| crystal | space group | case | theory | volume [Å³/atom] | experimental value |
|---|---|---|---|---|---|
| ThRe2SiC | Pnma | no spin | r²SCAN | 16.3 | - |
| Pb2ZrTiO6 | I4mm | - | r²SCAN | 13.6 | - |
| SnPb<sub>4</sub>TeS<sub>4</sub> | R3m | - | HSE06+D3 | 26.3 | - |
| Er<sub>2</sub>TeO<sub>6</sub> | P4<sub>2</sub>/mnm | - | r²SCAN | 13.3 | - |
| Al<sub>3</sub>Ag<sub>5</sub> | Amm2 | - | r²SCAN | 16.4 | - |
| Sc<sub>2</sub>SbTe | P-6m2 | - | r²SCAN | 25.9 | - |
| Ca3La3(BO3)5 | P63mc | - | r²SCAN | 11.8 | volume = 11.84 Å³/atom (diffraction) |
| 1T-ZrTe2 | P-3m1 | - | r2SCAN+rVV10 | 31.1 | - |
| Ta<sub>3</sub>FeS<sub>6</sub> | P6<sub>3</sub>22 | - | r²SCAN | 17.8 | - |
| Bi<sub>2</sub>InRb<sub>3</sub> | Ibam | - | r²SCAN | 46.5 | - |
| Sn<sub>2</sub>CdMgAs<sub>4</sub> | I-4 | - | r2SCAN+rVV10 | 27.6 | - |
| double perovskite BiLuSr<sub>2</sub>O<sub>6</sub> | - | - | r2SCAN+rVV10 | 14.4 | - |
| Cu<sub>10</sub>YLa | Pmmm | - | r²SCAN | 15.0 | - |
| AlGeO<sub>3</sub> | P-31m | - | r²SCAN | 11.7 | - |
| CaAlO(BO3) | Cccm | no spin | r²SCAN | 13.0 | CaAlO(BO3) (Ccc2): volume = 12.89 Å³/atom (diffraction) |
| TaAu3 | P4/mmm | - | r²SCAN | 17.4 | - |
| W<sub>2</sub>Ti<sub>3</sub>O<sub>12</sub> | Pbcn | - | r2SCANh | 16.3 | - |
| tungsten semicarbide | I4/mcm | - | r²SCAN | 11.9 | - |
| Tl<sub>7</sub>Te<sub>5</sub> | C2/m | - | r²SCAN | 36.9 | - |
| AlNi<sub>4</sub>Y<sub>2</sub>Si<sub>3</sub> | P-4m2 | - | PBEsol | 14.8 | - |
| CuY<sub>2</sub>KS<sub>4</sub> | Cmcm | - | r²SCAN | 22.7 | volume = 22.50 Å³/atom (diffraction) |
| Sr<sub>10</sub>Sb<sub>4</sub>O<sub>3</sub> | I4/mmm | - | r2SCAN+rVV10 | 27.9 | - |
| Ir3S8 | R-3 | - | PBEsol | 16.2 | - |
| bismuth telluride bromide | Pmmn | - | r2SCAN+rVV10 | 35.7 | - |
| NiCaBN | P4/nmm | - | r²SCAN | 11.7 | - |
| Mn<sub>2</sub>Ta<sub>3</sub> | I4/mmm | - | r²SCAN | 14.9 | - |
| TlCuHfSe3 | Cmcm | - | HSE06 | 24.2 | - |
| Pt<sub>3</sub>Fe<sub>5</sub> | Cmmm | - | r²SCAN | 13.6 | - |
| Sr2GeO4 | I4/mmm | - | HSE06 | 12.9 | - |
| Ge<sub>2</sub>Se<sub>3</sub> | R-3m | - | rev-vdW-DF2 | 22.3 | - |
| MnKTe<sub>2</sub> | I-4m2 | - | r²SCAN | 33.7 | - |
| ZnBe3Te4 | I-42m | - | r²SCAN | 24.1 | - |